| Crystal | Symmetry | System | Functional | Remark | Result | lab value |
|---|---|---|---|---|---|---|
| ordered Hf₀.₇₅Zr₀.₂₅S₁.₅Se₀.₅ | Pm | ε_biax = +4.5% in the (001) plane, all other strains zero | optB86b-vdW | - | electron effective mass 0.64 m0 | - |
| tantalum mononitride (TaN) | P6̄2m | - | vdW-DF-cx | - | density of states within about 0.2 eV of the Fermi energy 0.096 states/eV per atom | - |
| LuGaAl2O6 | Cm | - | PBEsol | doubtful | formation enthalpy -2.7 eV per atom | - |
| LiVTaO4 | P4322 | - | PBE+U | - | average volume per atom 12 Å^3/atom | - |
| bismuth triselenide (Bi₂Se₃) | - | 2D form | revPBE+D3(BJ) | - | electron affinity χ 4.8 eV | - |
| CuPt-ordered InGaP2 | R3m | -1% biaxial strain in the (0001) plane | HSE06@PBE | - | computed electronic band gap 1.3 eV | unstrained Ga0.5In0.5P (CuPt-ordered, R3m): band gap 1.85 eV (298 K, ordered alloy, smallest gap observed) |
| hcp rhenium | P6₃/mmc | (112̄0) plane strained biaxially by +3% | EAM (force field) | - | average volume per atom 15 Å^3/atom | unstrained Re (P63/mmc): volume 14.71 Å³/atom (diffraction) |
| B2 Fe1 Mn1 | I4̄m2 | - | PBEsol | - | density of states within about 0.2 eV of the Fermi energy 0.717 states/eV per atom; spin polarization around the Fermi energy -7.55 %; largest on-site spin moment 1.595 Bohr magnetons | - |
| Ba2SrTi3O9 | Pmm2 | +1% uniaxial strain along [010] | PBE | - | a 3.957 Å; b 12.01 Å; lattice parameter c 4.108 Å; D_calc 5.527 g/cm3; average nearest-neighbor distance ⟨dNN⟩ 2.080 Å; shortest Ba nearest-neighbour distance 2.790 Å | - |
| ordered NaTa₀.₅Nb₀.₅O₃ | R3 | - | LDA | doubtful: it includes the strain energy of another functional's geometry | formation enthalpy -2.9 eV per atom | - |
| Pt1 Si1 Ti1 | Pnma | (001) plane strained biaxially by +3% | PBEsol | - | d_max from Ti to its first coordination shell 3.413 Å; strain along the (001) plane normal -2.006 % | - |
| ThGa2 | P6/mmm | +0.75% biaxial strain in the (0001) plane | PBEsol | - | a 4.252 Å; lattice parameter c 4.159 Å; D_calc 9.474 g/cm3; average nearest-neighbor distance ⟨dNN⟩ 2.709 Å; shortest Ga nearest-neighbour distance 2.455 Å; d_max from Ga to its first coordination shell 2.455 Å | unstrained ThGa2 (P6/mmm): a = 4.249, c = 4.253 Å (diffraction) |